Formula, Space group, System, Theory, Remark, Result, measured
stannite Cu₂CdSiTe₄, "I-42m, No. 121", "ε_[110] = +2.4%, uniaxial", PBEsol, -, E(ε) − E(0) 2.630 meV atom⁻¹, -
MoWP₂I₂, "P-6m2, No. 187", at p = 2 GPa, PBE+D3(BJ), -, a-axis lattice constant 3.331 Å; cell length c 12.12 Å; ρ_calc 8.488 g/cm^3; avg. NN distance r_NN 2.607 Å; shortest W–neighbor distance in the first coordination shell 2.435 Å; distance from W to its farthest first-shell neighbor 2.435 Å, -
Li₂FeNiO₄, "I-4m2, No. 119", +1.6% (110) biaxial strain, SevenNet-0 (machine-learned potential), -, E(ε) − E(0) 2.301 meV atom⁻¹; mean in-plane stress (negative in compression) 2.525 GPa, -
BaMnIrAs₂, "I-4m2, No. 119", -, PBE, -, ρ_calc 8.235 g/cm^3; avg. NN distance r_NN 2.664 Å; a-axis lattice constant 4.007 Å; cell length c 13.42 Å; avg. NN distance at the Ir site (4 neighbors) 2.478 Å, -
silver plumbite, "C2/c, No. 15", -1.5% (001) biaxial strain, vdW-DF-cx, doubtful: it relaxed to a cell whose proportions differ from the given one's by over 8%, atomic volume 16.7 Å³/atom, unstrained Ag2PbO2 (C2/c): volume 17.30 Å³/atom (diffraction)
TiSiC₂, "P3m1, No. 156", -, PBE, doubtful, conduction-band effective mass 0.30 m_0, -
trigonal selenium, "P3₂21, No. 154", -, AM05, -, elastic stiffness coefficient c33 82.89 GPa; elastic stiffness coefficient c44 28.78 GPa; Poisson's ratio ν_H in the Hill approximation 0.198; longitudinal wave velocity of the polycrystalline aggregate 2.816 km s⁻¹; transverse elastic wave velocity in the polycrystal 1.727 km s⁻¹; θ_D from the mean sound velocity 190.7 K, "C33 74.1 GPa (hexagonal, single crystal, 300 K), C44 18.3 GPa (at room temperature, on a single crystal), Poisson's ratio 0.27 (from measured elastic constants, ultrasonic), longitudinal speed of sound 3350 m/s, or 3.35 km/s (293 K), Debye temperature 151.7 K (hexagonal, calorimetric, low-temperature limit, below 4 K); Se (amorphous): transverse speed of sound 0.96 km/s (290 K)"
silver aluminum oxide, "R3m, No. 160", at p = 4.5 GPa, PBE, -, harmonic mean of the directional hole effective masses 1.306 m_0, -
RhCu, "P-6m2, No. 187", -, LDA, -, magnetic moment 0.14 μB/atom, -
Al₂InGaO₆, "R3, No. 146", -, PBEsol, -, G_H 101.3 GPa; Young's modulus (Voigt–Reuss–Hill average) 262.0 GPa; elastic stiffness coefficient c11 383.2 GPa; elastic stiffness coefficient c12 168.1 GPa; elastic stiffness coefficient c13 118.1 GPa, -
AuCu3-type Pd₃Mg, -, -, revPBE, without LO-TO splitting, highest Γ-point phonon frequency 258 cm⁻¹, -
HfNb₂VC₄, "R3m, No. 160", -, PET-OMat-S (machine-learned potential), -, atomic volume 11.1 Å³/atom, -
Ga2AlP2As, P3m1, -, PET-MAD-S 1.6 (machine-learned potential), -, G_H 45.73 GPa; Young's modulus (Voigt–Reuss–Hill average) 113.8 GPa; elastic stiffness coefficient c11 143.3 GPa; elastic stiffness coefficient c12 43.62 GPa; elastic stiffness coefficient c13 34.57 GPa; elastic stiffness coefficient c33 155.2 GPa, -
MgCdZn₂O₄, "P3m1, No. 156", -, PBE0@PBE, -, calculated direct band gap 2.775 eV, -
ordered Hf₀.₂₅Zr₀.₇₅S₂, "P-4m2, No. 115", -, r²SCAN, -, conduction-band effective mass 0.23 m_0, -
rocksalt calcium selenide, "Fm-3m, No. 225", -, LDA, -, atomic volume 24.3 Å³/atom, -
Fe₂OS, "R3m, No. 160", -, PBE, -, ρ_calc 5.653 g/cm^3; avg. NN distance r_NN 2.236 Å; a-axis lattice constant 3.044 Å; cell length c 17.54 Å; avg. NN distance at the Fe site (6 neighbors) 2.290 Å, -
WTiO₄, "Cmmm, No. 65", +2% (010) biaxial strain, PBEsol, -, D(E) averaged from about 0.2 eV below to about 0.2 eV above E_F 0.639 states/eV per atom; E(ε) − E(0) 16.33 meV atom⁻¹; mean in-plane stress (negative in compression) 11.58 GPa, -
SnO, Cmc21, -, GW (G0W0 from PBE), -, calculated energy gap 1.69 eV, SnO (P4/nmm): band gap 0.7 eV
BaSiN₂, "Cmce, No. 64", "ε_[010] = +2%, uniaxial", PBE, -, atomic volume 15.9 Å³/atom, "unstrained BaSiN2 (Cmce): volume 15.09 Å³/atom (150 K, diffraction)"
W₂MoC₂Si, "Amm2, No. 38", shear strain of +4.5% between the [001] and [010] directions, LDA, -, calculated energy gap 0.00 eV, -
Mg₂ZnO₃, "P-3m1, No. 164", "ε_[1-100] = +1.6%, uniaxial", PBE, -, "harmonic mean of the directional hole effective masses 1.126 m_0; E(ε) − E(0) 1.744 meV atom⁻¹; σ (uniaxial, tension positive) 3.706 GPa", -
ScAl₂BN₄, "Pm, No. 6", -, PBE, -, a-axis lattice constant 4.922 Å; b-axis lattice constant 3.130 Å; cell length c 5.377 Å; ρ_calc 3.331 g/cm^3; avg. NN distance r_NN 1.752 Å; β angle of the conventional unit cell 94.13 °, -
NbMo3S7Se, Pm, +1.5% biaxial strain in the (001) plane, rev-vdW-DF2, -, atomic volume 18.9 Å³/atom, -